## Ba1 Bi1 Ca1 O6 Ta1 (Cm)
r²SCAN results
lowest Γ-point phonon frequency excluding acoustic modes (imaginary reported as negative): -65.51 1/cm

## Al1 Mg1 Sn2 Y1 (P3m1)
PBEsol results
lowest Γ-point phonon frequency excluding acoustic modes (imaginary reported as negative): 78.56 1/cm

## V4FeW3 (Im-3m)
PET-OMAD-S (machine-learned potential) results
lowest Γ-point phonon frequency excluding acoustic modes (imaginary reported as negative): 137.7 1/cm

## Br4 Li2 Mg1 (Cmmm), +1.5% [100]/[001] shear strain
r²SCAN results
lowest Γ-point phonon frequency excluding acoustic modes (imaginary reported as negative): 67.17 1/cm

## LiIn2SbTe2 (I-4m2), +1.5% biaxial strain in the (110) plane
PBEsol results
lowest Γ-point phonon frequency excluding acoustic modes (imaginary reported as negative): 35.69 1/cm

## Cr2 Mo1 N4 V1 (P3m1), biaxial ε∥ = +0.8%, (0001) plane
r²SCAN results
lowest Γ-point phonon frequency excluding acoustic modes (imaginary reported as negative): 159.4 1/cm

## α-GeTe, uniaxial strain ∥ [11-20]: +2%
PBEsol results
lowest Γ-point phonon frequency excluding acoustic modes (imaginary reported as negative): 57.85 1/cm
mean phonon thermal conductivity κph at a temperature of 300 K: 3.461 W/m-K
300 K lattice thermal conductivity (LTC) transverse to the c axis: 3.757 W/m-K
c-axis κ_lat at 300 K: 2.868 W/m-K
average lattice thermal conductivity of the isotopically pure crystal at 300 K: 3.531 W/m-K
observed: GeTe (R3m): thermal conductivity 3 W/(m K) (1e+21 carriers per cm³, 300 K, lattice part, pristine, p-type); unstrained GeTe (R3m): thermal conductivity 4.4 W/(m K), thermal conductivity 1.75 W/(m K) (polycrystal, 295 K, less the electrons' part, laser flash)

## Cu1 Ge4 S1 Se4 (R3m)
r²SCAN results
remark: doubtful: it relaxed to a cell whose proportions differ from the given one's by over 8%
lowest Γ-point phonon frequency excluding acoustic modes (imaginary reported as negative): 20.74 1/cm

## Ca4 N6 Nb1 Ta1 (C2)
r²SCAN results
lowest Γ-point phonon frequency excluding acoustic modes (imaginary reported as negative): -114.0 1/cm
direction-averaged optical dielectric constant: 8.462
long-wavelength refractive index n∞ averaged over polarisation directions: 2.909

## A15 Ti3Ir (Pm-3n)
PBEsol results
lowest Γ-point phonon frequency excluding acoustic modes (imaginary reported as negative): 111.3 1/cm

## K1 Na2 P1 (Fm-3m)
PBEsol results
lowest Γ-point phonon frequency excluding acoustic modes (imaginary reported as negative): 126.8 1/cm
birefringence (ne − no): 0.000

## Bi2 Cr3 (R-3m)
PET-OMat-S (machine-learned potential) results
lowest Γ-point phonon frequency excluding acoustic modes (imaginary reported as negative): 68.47 1/cm

## Ba4 Cu1 Zn1 (P4/mmm)
HSE06 results
lowest Γ-point phonon frequency excluding acoustic modes (imaginary reported as negative): 23.43 1/cm

## LiSnAs (R-3m)
SOGGA results
lowest Γ-point phonon frequency excluding acoustic modes (imaginary reported as negative): 65.52 1/cm

## Ca1 Cu2 O4 Si1 (I-42m)
HSE06 results
remark: doubtful: it relaxed to a cell whose proportions differ from the given one's by over 8%
lowest Γ-point phonon frequency excluding acoustic modes (imaginary reported as negative): 66.28 1/cm

## Hf3Si4C7 (R3m)
PBEsol results
lowest Γ-point phonon frequency excluding acoustic modes (imaginary reported as negative): -31.75 1/cm

## CdI2-type SiS2 (P-3m1), uniaxial strain ∥ [11-20]: -1%
rVV10 results
lowest Γ-point phonon frequency excluding acoustic modes (imaginary reported as negative): 220.8 1/cm

## AlN (R3m)
r²SCAN results
lowest Γ-point phonon frequency excluding acoustic modes (imaginary reported as negative): 144.4 1/cm
direction-averaged optical dielectric constant: 4.246
long-wavelength refractive index n∞ averaged over polarisation directions: 2.061
birefringence (ne − no): 0.018
observed: AlN (P63mc): electronic permittivity 4.6; AlN (wurtzite, P63mc): refractive index 2.2 (300 K)

## Be1 S5 Zn4 (I-4m2)
r²SCAN results
lowest Γ-point phonon frequency excluding acoustic modes (imaginary reported as negative): 73.04 1/cm
mean phonon thermal conductivity κph at a temperature of 300 K: 20.71 W/m-K
300 K lattice thermal conductivity (LTC) transverse to the c axis: 23.07 W/m-K
average lattice thermal conductivity of the isotopically pure crystal at 300 K: 21.96 W/m-K

## As2 Au1 In3 Te2 (P-4m2), P = 2 GPa
PET-OMat-S (machine-learned potential) results
lowest Γ-point phonon frequency excluding acoustic modes (imaginary reported as negative): 19.24 1/cm

## γ-PbGe4O9
HSE06 results
lowest Γ-point phonon frequency excluding acoustic modes (imaginary reported as negative): 54.26 1/cm

## Ba2Bi3 (Immm), +2% biaxial strain in the (001) plane, other dimensions held
r²SCAN results
lowest Γ-point phonon frequency excluding acoustic modes (imaginary reported as negative): 42.64 1/cm

## Ge1 Si4 Sn1 (I-4m2), +1.2% [110]/[001] shear strain
r²SCAN results
lowest Γ-point phonon frequency excluding acoustic modes (imaginary reported as negative): 85.39 1/cm

## C2 N2 Nb1 Ta3 (Pmm2)
PET-OMat-S (machine-learned potential) results
lowest Γ-point phonon frequency excluding acoustic modes (imaginary reported as negative): 92.47 1/cm